First-principles data

TiAg2O3 (P63/mcm) by r²SCAN+U → cell volume per atom 13.4 Å3/atom; vs measured: TiAg2O3 (C2/c): volume = 13.18 Å³/atom (diffraction)
Hf3Ta4Mo4Re (R3m) by DFT-r2SCAN → cell volume per atom 18.2 Å3/atom
wurtzite ZnTe (P63mc) by HSE06+D3 → cell volume per atom 27.6 Å3/atom; vs measured: volume = 27.59 Å³/atom (diffraction)
InBaNaTe2 (P3m1) by r²SCAN+rVV10 → cell volume per atom 39.2 Å3/atom
Ca2Al3 (Cmcm) by r²SCAN+rVV10 → cell volume per atom 24.3 Å3/atom
HgSr4Si (I4mm) by DFT-r2SCAN → cell volume per atom 37.1 Å3/atom
SrGe5P6Se18 (Pc) by r²SCAN+rVV10 → cell volume per atom 25.5 Å3/atom
BaC7 (Cmmm) by DFT-r2SCAN → cell volume per atom 12.5 Å3/atom
Li2PdSn (F-43m) by DFT-r2SCAN → cell volume per atom 15.9 Å3/atom
VOF3 (R-3) by DFT-r2SCAN → cell volume per atom 15.3 Å3/atom; vs measured: VOF3 (P21/c): volume = 13.02 Å³/atom (183 K, diffraction)
WTaB2 (Pmc21) by DFT-r2SCAN → cell volume per atom 10.8 Å3/atom
AlY3Te4Se2 (Cmc21) by r²SCAN+rVV10 → cell volume per atom 30.1 Å3/atom
BiCdO2Br (Pnma) by HSE06+D3 → cell volume per atom 18.8 Å3/atom
Zr3S4 (Cmmm) by DFT-r2SCAN → cell volume per atom 19.7 Å3/atom
half-Heusler CoTiAs by DFT-r2SCAN → cell volume per atom 14.4 Å3/atom
WB2 (R-3m) by DFT-r2SCAN → cell volume per atom 9.1 Å3/atom; vs measured: WB2 (P6/mmm): volume = 8.03 Å³/atom (diffraction)
Ni2CoFe (Pmmn) by DFT-r2SCAN → cell volume per atom 10.8 Å3/atom
Cr2CdTe4 (Fd-3m) by DFT-r2SCAN → cell volume per atom 28.4 Å3/atom
Cd4MgCeBa3LiAs7 (R3m) by DFT-r2SCAN → cell volume per atom 27.1 Å3/atom
Ga2PSe (P-3m1) by r²SCAN+rVV10 → cell volume per atom 22.4 Å3/atom
MgGe3Se6 (R3) by r²SCAN+rVV10 → cell volume per atom 23.8 Å3/atom
CsRbSnSiTe4 (P21/c) by r²SCAN+rVV10 → cell volume per atom 38.8 Å3/atom
Ti3SnO (Cmcm) by DFT-r2SCAN → cell volume per atom 14.8 Å3/atom
TbFe4As3 (C2/m) by DFT-r2SCAN → cell volume per atom 17.0 Å3/atom